Calculated properties

NaNCO (R3m); DFT (PBE); hole eff. mass (directional harmonic avg.): 2.724 m₀
antifluorite Li2Te (Fm-3m), +2.4% uniaxial strain along [111]; mBJ; hole eff. mass (directional harmonic avg.): 0.594 m₀
GeSiC2 (P-4m2), -0.5% uniaxial strain along [001]; mBJ+SOC; hole eff. mass (directional harmonic avg.): 0.445 m₀
zinc-blende CdTe (F-43m); r2SCAN meta-GGA; hole eff. mass (directional harmonic avg.): 0.205 m₀ [experimental value: hole mass 0.72 m_e]
BeCdSSe (P3m1), -2.25% biaxial strain in the (0001) plane, other dimensions held; DFT (PBEsol); hole eff. mass (directional harmonic avg.): 0.331 m₀; strain energy per atom: 8.578 meV per atom; average of the two in-plane principal stresses (tension taken as positive): -3.133 GPa
rock-salt RbI (Fm$\bar{3}$m), at 1 GPa; DFT (PBEsol); hole eff. mass (directional harmonic avg.): 0.936 m₀; G$_{H}$: 5.93 GPa; modulus of elasticity (Hill average): 15.84 GPa; elastic stiffness c11: 40.25 GPa; elastic stiffness c12: 3.85 GPa [experimental value: RbI (Fm-3m) at ambient pressure: shear modulus 5.03 GPa, Young's modulus 13 GPa (polycrystal, 298 K), C12 3.7 GPa (295 K); RbI (NaCl structure, Fm-3m) at ambient pressure: C11 25.83 GPa (single crystal, 298 K, adiabatic, ultrasonic)]
Ag$_{3}$CuI$_{4}$ (P$\bar{4}$3m); DFT (PBE); hole eff. mass (directional harmonic avg.): 0.486 m₀; G$_{H}$: 7.52 GPa; modulus of elasticity (Hill average): 20.74 GPa; highest Gamma-point phonon wavenumber of the calculated cell: 119.1 cm^-1; ΔE$_{mix}$ vs. F$\bar{4}$3m CuI and F$\bar{4}$3m AgI: 4.678 meV per atom; polycrystalline Poisson's ratio ν (Hill average): 0.379
Cu2O (Pn-3m), +1% biaxial strain in the (001) plane; MS2; hole eff. mass (directional harmonic avg.): 0.350 m₀ [experimental value: unstrained Cu2O (cuprite, Pn-3m): hole mass 0.58 m_e]
AlScYN$_{3}$ (P3m1); mBJ; hole eff. mass (directional harmonic avg.): 0.509 m₀
3C-SiC (F$\bar{4}$3m), -1.2% biaxial strain in the (001) plane; DFT (PBEsol) (remark: doubtful); hole eff. mass (directional harmonic avg.): 0.497 m₀ [experimental value: unstrained SiC (3C, F-43m): hole mass 0.45 m_e]
AlInO$_{3}$ (R3m), -1.2% biaxial strain in the (0001) plane; PW91 (remark: doubtful); hole eff. mass (directional harmonic avg.): 1.528 m₀
HfSiO$_{4}$ (I4$_{1}$/amd); DFT (PBE); hole eff. mass (directional harmonic avg.): 2.409 m₀
AlH3 (R-3c), at 20 GPa; DFT (PBE); hole eff. mass (directional harmonic avg.): 0.706 m₀
InCl (Cmcm); MS2; hole eff. mass (directional harmonic avg.): 0.297 m₀
AlIn$_{2}$N$_{3}$ (P$\bar{3}$m1), -1.2% uniaxial strain along [0001]; GLLB-SC; hole eff. mass (directional harmonic avg.): 0.791 m₀
zinc-blende GaP (F$\bar{4}$3m), at 0.5 GPa; PW91; hole eff. mass (directional harmonic avg.): 0.207 m₀ [experimental value: GaP (zincblende, F-43m) at ambient pressure: hole mass 0.5 m_e (300 K)]
ZnMgSe$_{2}$ (R$\bar{3}$m); DFT (PBEsol) (remark: doubtful: the gap is so narrow that the bands may be inverted); hole eff. mass (directional harmonic avg.): 0.558 m₀
ZnSiN2 (R3m), +0.75% biaxial strain in the (0001) plane; PBEsol+D3(BJ); hole eff. mass (directional harmonic avg.): 0.544 m₀
Tl$_{2}$SiF$_{6}$ (Fm$\bar{3}$m); GLLB-SC; hole eff. mass (directional harmonic avg.): 1.541 m₀
CaMg2As2 (P-3m1); DFT (PBEsol); hole eff. mass (directional harmonic avg.): 0.230 m₀
YInScN$_{3}$ (P3m1); DFT (PBE) (remark: doubtful); hole eff. mass (directional harmonic avg.): 0.425 m₀
zinc-blende ZnTe, +3% uniaxial strain along [111], other dimensions held; PBE+D3; hole eff. mass (directional harmonic avg.): 0.182 m₀; strain energy per atom: 6.690 meV per atom; σ (uniaxial, tension positive): 2.587 GPa [experimental value: unstrained ZnTe (zincblende, F-43m): hole mass 0.65 m_e]
alpha-B (R$\bar{3}$m); r²SCAN+rVV10; hole eff. mass (directional harmonic avg.): 0.273 m₀ [experimental value: B (β-rhombohedral, R-3m): hole mass 1.8 m_e]
delafossite AgInO2 (R-3m), +1% biaxial strain in the (0001) plane, other dimensions held; DFT (PBEsol) (remark: doubtful: the gap is so narrow that the bands may be inverted); hole eff. mass (directional harmonic avg.): 0.893 m₀